Task: estimate the AM05 result for Fe [Fm-3m].
Answer: elastic stiffness c12 240.5 GPa, elastic stiffness c44 269.0 GPa, ν (Hill average) 0.249, aggregate compressional wave velocity VP 7.779 km/s, polycrystalline shear wave velocity 4.496 km/s and ΘD (elastic) 693.5 K
Experiment gives Fe (Im-3m) a longitudinal speed of sound of 5.85 km/s (polycrystal, 293 K) and a transverse speed of sound of 3.23 km/s (293 K, isotropic solid). Experiment gives Fe (bcc, Im-3m) a Poisson's ratio of 0.293. Experiment gives Fe (phase not stated) a Debye temperature of 467 K (calorimetric, approximate high-temperature limit).

Task: estimate the DFT-PBEsol result for CrZrCN [P4/mmm].
Answer: elastic stiffness c12 179.2 GPa, elastic stiffness c13 104.0 GPa, elastic stiffness c33 447.9 GPa, elastic stiffness c44 125.7 GPa, max. atomic spin moment ms 1.991 μB and ν (Hill average) 0.234

Q: What does RPBE give for Fe2Ni [Fm-3m]?
A: The elastic stiffness c12 is 131.5 GPa, the elastic stiffness c44 is 7.92 GPa, the max. atomic spin moment ms is 2.868 μB, the ν (Hill average) is 0.469, the aggregate compressional wave velocity VP is 4.763 km/s and the polycrystalline shear wave velocity is 1.158 km/s.

Q: What does DFT-PBEsol give for Co [Fm-3m]?
A: The elastic stiffness c12 is 197.2 GPa, the elastic stiffness c44 is 167.1 GPa and the max. atomic spin moment ms is 1.667 μB.
Experiment gives Co (Fm-3m) a C12 of 160 GPa (298 K) and a C44 of 92 GPa (298 K). Experiment gives Co (cubic close-packed (fcc), nanocrystalline, Fm-3m) an ordered moment of 1.8 μB (film, 21.6 nm, for Co, 300 K, SQUID magnetometry).

Task: estimate the DFT (LDA) result for Ni.
Answer: elastic stiffness c12 210.0 GPa, elastic stiffness c44 161.7 GPa and max. atomic spin moment ms 0.596 μB
Measurements on it find a C12 of 151 GPa, a C44 of 124.7 GPa (single crystal, 293 K, adiabatic) and an ordered moment of 0.62 μB (for Ni, neutron scattering).

Q: What does DFT-PBE give for CrZrN2 [P4/mmm]?
A: The elastic stiffness c12 is 132.9 GPa, the elastic stiffness c13 is 100.3 GPa, the elastic stiffness c33 is 498.4 GPa, the elastic stiffness c44 is 116.5 GPa, the max. atomic spin moment ms is 2.775 μB and the ν (Hill average) is 0.233.

Q: What does DFT-PBEsol give for AlCoFeMn [F-43m]?
A: The elastic stiffness c12 is 195.8 GPa, the elastic stiffness c44 is 169.1 GPa, the max. atomic spin moment ms is 2.277 μB and the ν (Hill average) is 0.323.

Task: estimate the DFT-PBE result for Fe3Si [Fm-3m].
Answer: elastic stiffness c12 180.8 GPa, elastic stiffness c44 143.7 GPa, max. atomic spin moment ms 2.513 μB, ν (Hill average) 0.307, aggregate compressional wave velocity VP 6.806 km/s and polycrystalline shear wave velocity 3.592 km/s
As measured, Fe3Si (Fm-3m) has a C12 of 156.27 GPa (DO3), a C44 of 135 GPa (single crystal, 293 K, ultrasonic) and an ordered moment of 2.15 μB (Cu2MnAl type, for Fe, Fe II site).